DFT results

DFT (PBEsol) predicts that LiAlSe2 in I-42d has a computed band gap of 2.9 eV. Experimentally, LiAlSe2 (Pna21) has a band gap of 3.6 eV (powder, optical band gap). DFT (PBEsol) predicts that Pb5S3Se2 in Immm has a lowest optical phonon at the zone centre (negative if imaginary) of 30.42 cm⁻¹.